Simulation summary

formula & symmetry & case & theory & result & observed \\
\hline
Tc₆RuPt & P6̄m2, hexagonal & - & r2SCAN & volume 14.2 Å³/atom & - \\
Nb₃In & P4/mmm, tetragonal & - & r2SCAN & magnetic moment 0.00 μB/atom & - \\
Sc₂NbMo₂C₄H(101̄7) surface & R3m, rhombohedral & - & PBEsol & surface energy 1.82 J/m2 & - \\
NiV₂O₆ & P1̄, triclinic & - & r²SCAN+U & volume 10.9 Å³/atom & volume 10.88 Å³/atom (diffraction) \\
SeCl2 & P212121 & - & r²SCAN+D4 & volume 29.0 Å³/atom & - \\
Ti5Ta3N9 & P1 & - & r²SCAN, from the optical spectrum & plasma energy of the free electrons 4.78 eV & - \\
ordered CaHf₀.₂₅Ti₀.₇₅SiO₅ & P1̄, triclinic & - & PBE0 & calculated band gap with spin-orbit coupling 5.72 eV; energy above competing phases 4 meV/atom & - \\
Sc2HfB6 & R-3m & spin-orbit: if heavy & the Boltzmann equation for a metal (on r²SCAN's electron-phonon coupling, with PBEsol's spin-orbit correction) & phonon-limited resistivity at 300 K in r2SCAN, with any correction for spin-orbit coupling 7.30 μΩ cm; phonon-limited resistivity at 300 K along the best direction in r2SCAN, with any correction for spin-orbit coupling 7.14 μΩ cm; ratio of the highest to the lowest resistivity by direction in r2SCAN, with any correction for spin-orbit coupling 1.07; mean free path of electrons at 300 K in r2SCAN, with any correction for spin-orbit coupling 16.6 nm; Drude lifetime of the electrons at 300 K in r2SCAN, with any correction for spin-orbit coupling 20.8 fs; resistivity at 300 K of a square wire 8 nm wide in r2SCAN, with any correction for spin-orbit coupling 17.0 μΩ cm & - \\